First-principles data

Tl2ZnCl4 in P21
functional: DFT (PBE)
volume: 32.0 Å³/atom

InGa₂AlP₄ in Pm, no. 6
functional: MACE-MPA-0 (machine-learned potential)
volume: 22.3 Å³/atom

Nb₃Mn₈Al in P3m1, no. 156
functional: DFT (PBE)
volume: 12.9 Å³/atom

Nb2W2S3Se4Te in Cm
functional: GFN1-xTB (tight binding)
volume: 17.7 Å³/atom

CoRhAl₂ in P4/mmm, no. 123
functional: SevenNet-0 (machine-learned potential)
volume: 12.7 Å³/atom

Hf₂Nb₄B₃C₂ in C2, no. 5
functional: DFT (PBE)
volume: 13.3 Å³/atom

Sc₃In₂N₅ in C2/m, no. 12
functional: PET-MAD-S 1.6 (machine-learned potential)
volume: 11.8 Å³/atom

ZnSiO₃ in C2/m, no. 12
functional: MACE-MPA-0 (machine-learned potential)
volume: 9.9 Å³/atom
lab value: ZnSiO3 (C2/c): volume = 11.05 Å³/atom (diffraction)

isoferroplatinum (Pt₃Fe)
functional: DFT (PBEsol)
remark: not the ground state
volume: 14.3 Å³/atom
lab value: volume = 14.42 Å³/atom (diffraction)

YRh2Ge2 in I4/mmm
functional: r2SCAN+rVV10
volume: 17.2 Å³/atom
lab value: volume = 17.18 Å³/atom (diffraction)

PdNiGeSi in Pmc2₁, no. 26
functional: PET-OMat-S (machine-learned potential)
volume: 14.4 Å³/atom

D022 TiAl₃
functional: SevenNet-l3i5 (machine-learned potential)
volume: 15.9 Å³/atom

Pt5CdP in P4/mmm
functional: DFT (PBE)
volume: 16.1 Å³/atom

Mg₃H₂Cl₄ in I4/mmm, no. 139
functional: PET-OMat-S (machine-learned potential)
volume: 22.4 Å³/atom

LiAl₃ in I4/mmm, no. 139
functional: PET-MAD-S 1.6 (machine-learned potential)
volume: 16.0 Å³/atom

L10 NiPd
functional: DFT (PBEsol)
volume: 12.6 Å³/atom

LiSbSe₂ in Cm, no. 8
functional: DFT (PBE)
volume: 24.5 Å³/atom

Hf₃Zr₃C₂N₄ in Pm, no. 6
functional: DFT (PBEsol)
volume: 11.9 Å³/atom

ZrTiGe₂Si₂ in C2, no. 5
functional: DFT (r2SCAN)
volume: 16.2 Å³/atom

W₂Si₃Ge in Amm2, no. 38
functional: SevenNet-0 (machine-learned potential)
volume: 14.1 Å³/atom

TiTaRuCo in P4mm, no. 99
functional: DFT (PBE)
volume: 14.7 Å³/atom

B1 TaC
functional: AM05
volume: 10.9 Å³/atom
lab value: volume = 11.04 Å³/atom (diffraction)

Mg₃Cd in Pm3̄m, no. 221
functional: DFT-LDA
volume: 20.4 Å³/atom

θ-Al₂O₃
functional: MACE-MPA-0 (machine-learned potential)
volume: 9.7 Å³/atom
lab value: volume = 9.37 Å³/atom (diffraction)

CrSBr in Pmmn, no. 59
functional: DFT-LDA
volume: 20.9 Å³/atom

zinc blende AlN
functional: WC
volume: 10.5 Å³/atom
lab value: AlN (P63mc): volume = 10.43 Å³/atom (diffraction)

TaNb₂N₃ in R32, no. 155
functional: r2SCAN+D3(BJ)-ATM+SOC
volume: 10.8 Å³/atom

AlMo in Cmmm, no. 65
functional: PET-OMAD-S (machine-learned potential)
volume: 14.9 Å³/atom

BiVC₂ in P6₃mc, no. 186
functional: PBE+D3(BJ)
volume: 16.5 Å³/atom

tetragonal rutile VO₂
functional: PET-OMat-S (machine-learned potential)
remark: doubtful: it relaxed to a cell whose proportions differ from the given one's by over 8%
volume: 10.3 Å³/atom
lab value: volume = 9.77 Å³/atom (diffraction)

RbWO₃ in Pm3̄m, no. 221
functional: r2SCAN+rVV10
volume: 12.5 Å³/atom

Ni₂CuIn₃ in Cmmm, no. 65
functional: DFT-LDA
volume: 16.7 Å³/atom